Computed values

When TiNi5 [F-43m] is calculated with SevenNet-l3i5 (machine-learned potential), the polycrystalline longitudinal sound velocity is 6.390 km s⁻¹, the transverse sound velocity v_t of the polycrystalline aggregate is 3.057 km s⁻¹ and the Debye characteristic temperature from elastic data is 450.3 K. We ran DFT-r2SCAN on Fe3Pt8 [C2/m] and found that its polycrystalline longitudinal sound velocity is 4.409 km s⁻¹, its transverse sound velocity v_t of the polycrystalline aggregate is 2.125 km s⁻¹ and its Debye characteristic temperature from elastic data is 290.7 K. We ran PET-OMAD-S (machine-learned potential) on Cu3Au-type HfIr3 (under an applied pressure of 2 GPa) and found that its polycrystalline longitudinal sound velocity is 4.833 km s⁻¹, its transverse sound velocity v_t of the polycrystalline aggregate is 2.723 km s⁻¹ and its Debye characteristic temperature from elastic data is 365.9 K. We ran PET-OMat-S (machine-learned potential) on Cu2Sn3Pb [Pn-3m] and found that its polycrystalline longitudinal sound velocity is 3.125 km s⁻¹, its transverse sound velocity v_t of the polycrystalline aggregate is 1.378 km s⁻¹ and its Debye characteristic temperature from elastic data is 161.7 K. When Mg6NAsBi2 [Fm-3m] is calculated with MACE-MPA-0 (machine-learned potential), the polycrystalline longitudinal sound velocity is 3.995 km s⁻¹, the transverse sound velocity v_t of the polycrystalline aggregate is 2.021 km s⁻¹ and the Debye characteristic temperature from elastic data is 243.4 K. When Be4FeGe [F-43m] is calculated with AM05, the polycrystalline longitudinal sound velocity is 7.495 km s⁻¹, the transverse sound velocity v_t of the polycrystalline aggregate is 4.407 km s⁻¹ and the Debye characteristic temperature from elastic data is 707.3 K. We ran DFT-PBEsol on Fe2NiPt [P4/mmm] and found that its polycrystalline longitudinal sound velocity is 5.329 km s⁻¹, its transverse sound velocity v_t of the polycrystalline aggregate is 2.883 km s⁻¹ and its Debye characteristic temperature from elastic data is 416.8 K. We ran MACE-MPA-0 (machine-learned potential) on Cs2WBr6 [Fm-3m] and found that its polycrystalline longitudinal sound velocity is 1.660 km s⁻¹, its transverse sound velocity v_t of the polycrystalline aggregate is 0.982 km s⁻¹ and its Debye characteristic temperature from elastic data is 96.48 K. We ran MACE-MPA-0 (machine-learned potential) on VCo2 [Fd-3m] and found that its polycrystalline longitudinal sound velocity is 5.955 km s⁻¹, its transverse sound velocity v_t of the polycrystalline aggregate is 3.287 km s⁻¹ and its Debye characteristic temperature from elastic data is 480.6 K. When SrAg4Sn [F-43m] is calculated with DFT-PBEsol, the polycrystalline longitudinal sound velocity is 3.761 km s⁻¹, the transverse sound velocity v_t of the polycrystalline aggregate is 1.968 km s⁻¹ and the Debye characteristic temperature from elastic data is 238.8 K. When LuPt2Ni [P4/mmm] is calculated with DFT-PBEsol, the polycrystalline longitudinal sound velocity is 4.277 km s⁻¹, the transverse sound velocity v_t of the polycrystalline aggregate is 2.284 km s⁻¹ and the Debye characteristic temperature from elastic data is 305.3 K. When PtSn [Pm-3m] is calculated with DFT-PBEsol, the polycrystalline longitudinal sound velocity is 3.232 km s⁻¹. We ran DFT-PBEsol on MoCo4Pt [F-43m] and found that its polycrystalline longitudinal sound velocity is 5.854 km s⁻¹, its transverse sound velocity v_t of the polycrystalline aggregate is 3.191 km s⁻¹ and its Debye characteristic temperature from elastic data is 468.4 K. When LiCaH3 [Pm-3m] is calculated with PET-OMat-S+D3(BJ) (machine-learned potential), the polycrystalline longitudinal sound velocity is 8.459 km s⁻¹, the transverse sound velocity v_t of the polycrystalline aggregate is 5.725 km s⁻¹ and the Debye characteristic temperature from elastic data is 896.5 K. When Rb2GeClBr3 [Immm] is calculated with DFT-PBEsol, the polycrystalline longitudinal sound velocity is 2.913 km s⁻¹, the transverse sound velocity v_t of the polycrystalline aggregate is 1.536 km s⁻¹ and the Debye characteristic temperature from elastic data is 157.9 K. When CoF3 [Pm-3m] is calculated with DFT-r2SCAN (remark: doubtful), the polycrystalline longitudinal sound velocity is 7.125 km s⁻¹, the transverse sound velocity v_t of the polycrystalline aggregate is 3.593 km s⁻¹ and the Debye characteristic temperature from elastic data is 501.8 K. When MgZrCo2 [Fm-3m] is calculated with PET-OMat-S (machine-learned potential), the polycrystalline longitudinal sound velocity is 5.731 km s⁻¹, the transverse sound velocity v_t of the polycrystalline aggregate is 3.177 km s⁻¹ and the Debye characteristic temperature from elastic data is 430.7 K. When InAlB2N4 [P3m1] is calculated with DFT-PBEsol, the polycrystalline longitudinal sound velocity is 8.157 km s⁻¹, the transverse sound velocity v_t of the polycrystalline aggregate is 4.082 km s⁻¹ and the Debye characteristic temperature from elastic data is 650.6 K. When MnPd2 [Cmcm] is calculated with DFT-r2SCAN (remark: not the ground state), the polycrystalline longitudinal sound velocity is 4.378 km s⁻¹, the transverse sound velocity v_t of the polycrystalline aggregate is 1.737 km s⁻¹ and the Debye characteristic temperature from elastic data is 237.3 K. We ran DFT-PBEsol on Eu2PtCuAl4 [Amm2] and found that its polycrystalline longitudinal sound velocity is 4.077 km s⁻¹, its transverse sound velocity v_t of the polycrystalline aggregate is 2.337 km s⁻¹ and its Debye characteristic temperature from elastic data is 286.5 K. We ran PET-OMat-S (machine-learned potential) on TiScO3 [Pm-3m] and found that its polycrystalline longitudinal sound velocity is 8.029 km s⁻¹, its transverse sound velocity v_t of the polycrystalline aggregate is 3.634 km s⁻¹ and its Debye characteristic temperature from elastic data is 541.9 K. When ordered Sc0.2Al0.8N [Immm] is calculated with DFT-PBEsol, the polycrystalline longitudinal sound velocity is 11.04 km s⁻¹, the transverse sound velocity v_t of the polycrystalline aggregate is 6.833 km s⁻¹ and the Debye characteristic temperature from elastic data is 1081 K. We ran PET-OMat-S (machine-learned potential) on MgMnRh2 [Fm-3m] (remark: not the ground state) and found that its polycrystalline longitudinal sound velocity is 5.121 km s⁻¹, its transverse sound velocity v_t of the polycrystalline aggregate is 2.650 km s⁻¹ and its Debye characteristic temperature from elastic data is 364.4 K. When Sb [Pm-3m] is calculated with PET-OMAD-S (machine-learned potential), the polycrystalline longitudinal sound velocity is 3.818 km s⁻¹, the transverse sound velocity v_t of the polycrystalline aggregate is 2.089 km s⁻¹ and the Debye characteristic temperature from elastic data is 226.6 K. In the lab, Sb (rhombohedral, R-3m) shows a longitudinal speed of sound of 3140 m/s (293 K) and a Debye temperature of 211 K. In the lab, Sb (α-As type, R-3m) shows a transverse speed of sound of 1.8 km/s. When CoCu5 [P2/m] is calculated with DFT-PBEsol, the polycrystalline longitudinal sound velocity is 5.383 km s⁻¹, the transverse sound velocity v_t of the polycrystalline aggregate is 2.726 km s⁻¹ and the Debye characteristic temperature from elastic data is 407.4 K. We ran SG4 on Ir7Pb [Fm-3m] and found that its polycrystalline longitudinal sound velocity is 5.129 km s⁻¹, its transverse sound velocity v_t of the polycrystalline aggregate is 2.876 km s⁻¹ and its Debye characteristic temperature from elastic data is 387.1 K. We ran MACE-MPA-0 (machine-learned potential) on Zn3PbTe4 [Pm-3m] and found that its polycrystalline longitudinal sound velocity is 3.181 km s⁻¹, its transverse sound velocity v_t of the polycrystalline aggregate is 1.690 km s⁻¹ and its Debye characteristic temperature from elastic data is 186.4 K. When MnFeCo3Ni3 [C2/m] is calculated with DFT-PBEsol, the polycrystalline longitudinal sound velocity is 6.153 km s⁻¹, the transverse sound velocity v_t of the polycrystalline aggregate is 3.444 km s⁻¹ and the Debye characteristic temperature from elastic data is 519.9 K. We ran rigid-ion Morse (force field) on BaSnO3 [Pm-3m] (under an applied pressure of 12 GPa) and found that its polycrystalline longitudinal sound velocity is 6.819 km s⁻¹, its transverse sound velocity v_t of the polycrystalline aggregate is 3.802 km s⁻¹ and its Debye characteristic temperature from elastic data is 534.1 K. As measured, BaSnO3 (Pm-3m) at ambient pressure has a transverse speed of sound of 3.814 km/s (polycrystal, 95% dense, ultrasonic pulse-echo). As measured, BaSnO3 (cubic, Pm-3m) at ambient pressure has a longitudinal speed of sound of 6.373 km/s (ceramic, ultrasonic pulse-echo) and a Debye temperature of 522 K (ceramic, from elastic constants). When EuCu2Al [R-3m] is calculated with DFT-HSE06, the polycrystalline longitudinal sound velocity is 3.722 km s⁻¹, the transverse sound velocity v_t of the polycrystalline aggregate is 2.001 km s⁻¹ and the Debye characteristic temperature from elastic data is 240.5 K. We ran SevenNet-l3i5 (machine-learned potential) on CaTiS3 [Pm-3m] and found that its polycrystalline longitudinal sound velocity is 6.457 km s⁻¹, its transverse sound velocity v_t of the polycrystalline aggregate is 3.033 km s⁻¹ and its Debye characteristic temperature from elastic data is 365.3 K. We ran SevenNet-0 (machine-learned potential) on PuSe [Pm-3m] and found that its polycrystalline longitudinal sound velocity is 3.442 km s⁻¹, its transverse sound velocity v_t of the polycrystalline aggregate is 1.623 km s⁻¹ and its Debye characteristic temperature from elastic data is 190.4 K.